Measurements on Ca3SbN (Pm-3m) find a volume of 22.87 Å³/atom (diffraction). self-consistent phonons (a learned potential corrected by r2SCAN, on DFT's structure as the potential relaxed it when warm) gives antiperovskite Ca3SbN (temperature: 300) a SCPH lowest static phonon frequency of the superlattice at 300 K with an interatomic potential corrected to the r2SCAN level of 58 cm-1, a static ω of the softest cell-doubling phonon (T = 300 K, SCPH, r²SCAN-corrected ML potential) of 74 cm-1, a lowest static optical phonon frequency at Γ (SCPH, r²SCAN-corrected potential, 300 K) of 114 cm-1, a SCPH static frequency of the lowest Γ-point optical mode (if polar) at 300 K with an r2SCAN-corrected MLIP of 114 cm-1, an anharmonicity measure σ at 300 K from SCPH with an r2SCAN-corrected potential of 0.19 and an equilibrium volume at 300 K (SCPH, r2SCAN-corrected MLIP) of 23.09 Å³/atom.